Computed values

compound & symmetry & system & functional & remark & volume [A^3/atom] & observed \\
\hline
Mo$_3$Ti$_4$ & Cm, monoclinic & - & EAM (force field) & - & 16.6 & - \\
ordered GaSe$_{0.75}$S$_{0.25}$ & P6$_3$mc, hexagonal & +1.2% uniaxial strain along [1-100] & rev-vdW-DF2 & - & 24.3 & - \\
ordered Hg$_{0.4}$Zn$_{0.6}$Se$_{0.8}$Te$_{0.2}$ & R3m, rhombohedral & at 4 GPa & SOGGA & - & 24.2 & - \\
AgCuIr$_4$ & Amm2, orthorhombic & - & r²SCAN & - & 14.3 & - \\
Fe$_3$Ni$_2$ & R-3m, rhombohedral & - & GGA-PBEsol & doubtful & 10.2 & - \\
Se$_6$SnZr$_2$ & P-31m, trigonal & - & BEEF-vdW & - & 28.9 & - \\
Ba$_2$CdO$_6$Se & Fm-3m, cubic & - & r²SCANh & - & 13.6 & - \\
LaRbSe$_2$ & R-3m, rhombohedral & - & DFT-LDA & - & 31.8 & volume 33.60 Å³/atom (153 K, diffraction) \\
InPtU & P-62m, hexagonal & +3% biaxial strain in the (10-10) plane & GGA-PBEsol & - & 21.4 & - \\
SnGeO3 & R-3 & - & rev-vdW-DF2 & - & 15.1 & - \\
Mn4FePtCo4 & P4mm & - & GGA-PBEsol & - & 11.5 & - \\
AgCo$_4$Ru$_2$ & R3m, rhombohedral & - & MACE-MPA-0 (machine-learned potential) & - & 12.9 & - \\
IrPd$_3$Y$_2$ & R-3m, rhombohedral & at 8 GPa & HSE & - & 17.5 & - \\
BaBiCdCl & P4/nmm, tetragonal & - & GGA-PBEsol & - & 29.9 & - \\
In$_2$NZr$_6$ & P4/mmm, tetragonal & +0.5% uniaxial strain along [110] & PET-OMat-S (machine-learned potential) & - & 20.3 & - \\
CuGeP$_3$Si & Cm, monoclinic & -2.25% biaxial strain in the (100) plane & r²SCAN & - & 17.9 & - \\